Calculated properties

Crystal; Space group; System; experiment; Theory; Remark; Calculated energy gap [eV]
MgZnO2; P4/mmm; -; Mg0.5Zn0.5O (alloy): band gap 4.5 eV (film); HSE06 hybrid DFT; -; 3.2
orthorhombic ordered Si1.5Ge0.5C (100); #44; thickness t = 6.5 Å; -; DFT-LDA; -; 0.3
orthorhombic Hf2TiGeO8; #47; -; -; HSE03; -; 3.0
trigonal ordered In0.5Ga0.5N (11-20); #156; thickness t = 6.7 Å; In0.5Ga0.5N (alloy, wurtzite, P63mc): band gap 1.75 eV (film, 295 K, optical absorption); HSE06@PBE; -; 1.8
PbSnS2; R-3m; (10-10) surface, 7.1 Å film; bulk PbSnS2 (Pnma): optical gap 1.05 eV; HSE06@PBE; -; 1.2
cubic NaAgO (110); #216; thickness t = 4.0 Å; -; PBE+D3(BJ); -; 0.7
orthorhombic B3N2P (100); #44; thickness t = 4.1 Å; -; DFT-LDA; doubtful: the gap is so narrow that the bands may be crossed or inverted; 0.1
monoclinic ordered In0.75Ga0.25Se; #6; 2D form, 1 layer thick; -; HSE03; -; 2.2
monoclinic BaSnS2 (010); #14; thickness t = 6.2 Å; bulk BaSnS2 (monoclinic, P21/c): band gap 2.4 eV; HSE06@PBE; -; 2.8
cubic RbAu (rubidium auride); #221; (110)-oriented surface, thickness t = 8.9 Å; -; HSE06@PBE; -; 1.2
Be3La2As4; P-6m2; -; -; HSE06 hybrid DFT; -; 0.0
α-titanium (0001); -; thickness t = 9.3 Å; bulk Ti (P63/mmc): band gap 0 eV (a metal, no gap); DFT (PBEsol); -; 0.0
orthorhombic NbW (010); #65; thickness t = 9.0 Å; -; WC; -; 0.0
orthorhombic VOTe (100); #65; thickness t = 12.8 Å; -; DFT (PBE); -; 0.0
hexagonal ZrTi2 (11-20); #187; thickness t = 4.7 Å; -; DFT (PBEsol); -; 0.0
hexagonal close-packed lead; -; -; Pb (Fm-3m): band gap 0 eV (a metal, no gap); DFT (PBEsol); -; 0.0
monoclinic ordered Si0.1Ge0.9; #8; -; -; DFT (PBEsol); doubtful: the gap is so narrow that the bands may be crossed or inverted; 0.1
tetragonal BaLiTeF (100); #129; thickness t = 8.9 Å; -; PBE0@PBE; -; 3.4
tetragonal Fe2CoNi (110); #123; thickness t = 8.2 Å; -; DFT (PBE); -; 0.0
C14 Laves phase YRe2 (10-10); -; thickness t = 4.7 Å; bulk YRe2 (C14, P63/mmc): band gap 0 eV (a metal, no gap); AM05; -; 0.0
bcc chromium (111); -; thickness t = 6.5 Å; bulk Cr (bcc, Im-3m): band gap 0 eV (a metal, no gap); r2SCAN meta-GGA; -; 0.0
VO2 (vanadium dioxide); -; thin film exposing the (100) face, ≈9 Å thick, O → Se substitution at the outermost O sites; -; PBEsol+U; -; 0.0
CoCl2 (cobalt chloride); -; 2D form; -; DFT (PBE); -; 0.4
monoclinic ordered Mg5Al1.5In0.5; #8; -; -; DFT-LDA; -; 0.0